First-principles data

HSE06+D3(BJ) gives Zr<sub>3</sub>TeS<sub>5</sub> [P31m] a calculated bandgap of 1.33 eV.

hybrid DFT (HSE06) gives Li3NbS2Se2 [Cmm2] a calculated bandgap of 3.44 eV.

DFT (LDA) gives GeAsSe [Pnna] (ε_[100] = +1.5%, uniaxial) a calculated bandgap of 1.34 eV.

DD-RSH-CAM predicts that Y<sub>2</sub>O<sub>3</sub> [Pbca] (using the In<sub>2</sub>O<sub>3</sub> cell parameters) has a calculated bandgap of 7.82 eV. Experimentally, unstrained Y2O3 (bixbyite, Ia-3) has a band gap of 5.5 eV.

WC gives NbGeC2 [P3m1] a calculated bandgap of 0.00 eV.

HSE06+D3 gives H2AlCl5 [P1, #1] a calculated bandgap of 6.86 eV.

HISS+SOC predicts that SbTe3 [Cmcm] has a calculated bandgap of 0.00 eV.

hybrid DFT (HSE06) gives ordered Cd<sub>0.8</sub>Zn<sub>0.2</sub>S [R3m] (biaxial ε<sub>∥</sub> = +2.4%, (0001) plane) a calculated bandgap of 2.13 eV.

MVS gives Co7CuN2 [P4/mmm] a calculated bandgap of 0.00 eV.

MS1 predicts that In<sub>3</sub>Se [I4/mmm] has a calculated bandgap of 0.00 eV.

LDA (VWN) predicts that Ni<sub>5</sub>Al [P4/mmm] has a calculated bandgap of 0.00 eV.

DFT-PBEsol gives La<sub>2</sub>NiGaO<sub>6</sub> [C2/m] (opposite spins on successive (010) layers) (remark: doubtful: the gap is so narrow that the bands may be crossed or inverted) a calculated bandgap of 0.14 eV.

DFT-PBEsol gives Hg2SnGeSb3P [P1] (at 2 GPa) a calculated bandgap of 0.00 eV.

HLE16 gives Pb<sub>2</sub>Zr<sub>3</sub>O<sub>8</sub> [C2/m] a calculated bandgap of 3.55 eV.

AM05 predicts that YNiGe<sub>2</sub> [Cmcm] (biaxial ε<sub>∥</sub> = +3%, (010) plane) has a calculated bandgap of 0.00 eV.

hybrid DFT (HSE06) gives B3 BeTe (ε_[110] = +1.2%, uniaxial) a calculated bandgap of 2.58 eV. In experiments on unstrained BeTe (F-43m), the band gap is 2.8 eV (indirect).